chalcopyrite MgSiN2 (I-42d), +0.5% uniaxial strain along [001] / HSE06@PBE / calculated band gap: 4.77 eV; vs measured: unstrained MgSiN2 (Pna21): band gap 5.6 eV (X-ray emission and absorption)
ordered In0.25Ga0.5Al0.25P (P-4m2), +4.5% uniaxial strain along [001] / GGA-PBE / calculated band gap: 1.24 eV
KYS2 (R-3m), -3% biaxial strain in the (0001) plane / HSE06@PBE / calculated band gap: 3.21 eV; vs measured: KYS2 (R-3m): band gap 4.01 eV (doped, band edge in photoluminescence excitation)
tungstia (Pm-3m), -1% uniaxial strain along [001] / HSE06@PBE / calculated band gap: 2.15 eV; vs measured: unstrained WO3 (phase not stated): band gap 2.7 eV (indirect, approximate)
CdPbS2 (Pmmn) / GLLB-SC / calculated band gap: 1.33 eV
ordered Sc0.5Ga0.25Al0.25N (Imm2) / GGA-PBE / calculated band gap: 0.77 eV
L11 NiCu, at 4 GPa / rev-vdW-DF2 / calculated band gap: 0.00 eV
sodium hexafluorophosphate (R-3) / PBE0@PBE / calculated band gap: 10.65 eV
low cristobalite (silicon(IV) oxide) / HSE06 / calculated band gap: 7.34 eV; vs measured: SiO2 (phase not stated): band gap 8.8 eV (approximate value)
GaAl5As6 (P3m1) / HSE06@PBE / calculated band gap: 1.90 eV
Ba2TiSnO6 (P4/mmm), +2% biaxial strain in the (110) plane / PBE0 / calculated band gap: 4.54 eV
Ba2Mn3As2O2 (I-4m2), -1% uniaxial strain along [110] / HSE06 / calculated band gap: 0.00 eV